Calculated properties

rhombohedral perovskite BiAlO3, -2.25% equibiaxial strain in (0001), other strain components zero by LDA -> electron effective mass 0.34 m_e
Sr3Nb2TiO9 (space group #164), +1.5% [0001] uniaxial strain, lateral dimensions fixed by PBEsol -> theoretical VBM–CBM gap 0.00 eV
CdIn2Te4 (space group #1) by LDA (remark: doubtful: it includes the strain energy of another functional's geometry) -> ΔE relative to the I-4 configuration 10.74 meV atom⁻¹
ZrO2 (space group Pca21) by PBEsol (remark: doubtful) -> nearest-neighbor distance averaged over all atoms 2.060 Å, a 5.247 Å, b 5.039 Å, c 5.060 Å, mean distance between the zirconium site and the 7 closest atoms 2.150 Å [expt.: a = 5.26, b = 5.068, c = 5.077 Å (diffraction, on the paper's own axes)]
RbHg2AsSe (space group #119) by PBEsol (remark: doubtful) -> nearest-neighbor distance averaged over all atoms 2.766 Å, c 15.13 Å
Ba2Mn2Sb2O (space group #194), same cell size and shape as Ba2Mn2Bi2O by r2SCAN -> highest spin moment of any atom 3.838 Bohr magnetons
orthorhombic Ti3Sn, +2% equibiaxial strain in (010), other strain components zero by PBE -> near-Fermi-level density of states (DOS, window half-width ≈ 0.2 eV) 1.097 states/eV per atom, strain energy per atom 10.21 meV atom⁻¹, direction-averaged in-plane stress σip (positive for tension) 4.673 GPa
orthorhombic NaTaO3 (space group #62), -2% [001] uniaxial strain by PET-OMat-S (machine-learned potential) -> strain energy per atom 3.016 meV atom⁻¹, uniaxial stress σ (positive in tension) -4.014 GPa
K4CdP2 (space group #166), +3% [0001] uniaxial strain by PBE -> theoretical VBM–CBM gap 0.96 eV
Hf2V3N5 (space group #166), biaxially strained by +0.8% in the (0001) plane by SevenNet-l3i5 (machine-learned potential) -> strain energy per atom 1.234 meV atom⁻¹, direction-averaged in-plane stress σip (positive for tension) 2.531 GPa
MgLa2O4 (space group I4/mmm) by LAK -> electron effective mass 0.57 m_e
WReTe4 (space group #187) by vdW-DF-cx -> net magnetization 0.08 μB per atom